formula  space group  case  expt.  theory  remark  result
monoclinic HgPb2Te4Zn  P2/m, No. 10  at 4.5 GPa  -  DFT-PBEsol  -  electronic DOS in a window of about ±0.2 eV centered on the Fermi energy 0.276 states/eV per atom
orthorhombic Al2As3In2N  Pmm2, No. 25  -  -  DFT-r2SCAN  -  V/N 21.7 Å³/atom
orthorhombic Ge2Ni2TiZr  Pmn21, No. 31  -  -  DFT-PBEsol  doubtful: the average over energy may be far from the value at the Fermi level itself, and can even change the other way  electronic DOS in a window of about ±0.4 eV centered on the Fermi energy 0.520 states/eV per atom
Zr2I5Br  Amm2  -  -  HSE06+D3(BJ)  -  calculated E_g 0.63 eV
monoclinic C14H12F4I2N2  P21/c, No. 14  -  -  r2SCAN+D4  doubtful: it includes the strain energy of another functional's geometry  formation enthalpy -0.30 eV/atom
orthorhombic PtSiZr  Pnma, No. 62  +1.2% uniaxial strain along [100]  -  DFT-r2SCAN  -  strain energy 1.676 meV atom⁻¹; tension-positive uniaxial stress 2.698 GPa
monoclinic Mo3S7SeV  Cm, No. 8  -3% uniaxial strain along [001]  -  MGGAC  -  electronic DOS in a window of about ±0.4 eV centered on the Fermi energy 0.295 states/eV per atom
C12H12S4  P21/c  at 4 GPa  -  SCAN  -  average electron effective mass 5.47 mₑ
orthorhombic In2NiPd  Pmm2, No. 25  +1% biaxial strain in the (001) plane  -  DFT-r2SCAN  -  length of lattice vector a 3.246 Å; lattice parameter b 4.563 Å; cell length c 13.35 Å; density 9.942 g/cc; mean NN distance 2.726 Å; shortest Ni–neighbor distance in the first coordination shell 2.661 Å
hexagonal Al3Ir2RhZr3  P-62m, No. 189  -  -  DFT-PBEsol  -  electronic DOS in a window of about ±0.2 eV centered on the Fermi energy 0.531 states/eV per atom
Co6TiSi4  P-6m2  -  -  DFT-PBEsol  -  electronic DOS in a window of about ±0.4 eV centered on the Fermi energy 0.754 states/eV per atom
Ba2Pt2Pd2P3  I-4m2  -  -  DFT-r2SCAN  -  V/N 20.3 Å³/atom
monoclinic Al2Nb2TaW3  C2, No. 5  -  -  DFT-r2SCAN  -  formation enthalpy -0.15 eV/atom
monoclinic Cu2S3Si  Cc, No. 9  -  band gap = 2.56 eV (powder)  r2SCANh  -  calculated E_g 2.43 eV
C10H10Fe  P21/c  at 2 GPa  -  HSE06+D3  doubtful  average electron effective mass 4.38 mₑ
triclinic C4H12F4O2Se2Pb2  P-1, No. 2  at 4.5 GPa  -  DD-RSH-CAM  -  calculated direct band gap 6.753 eV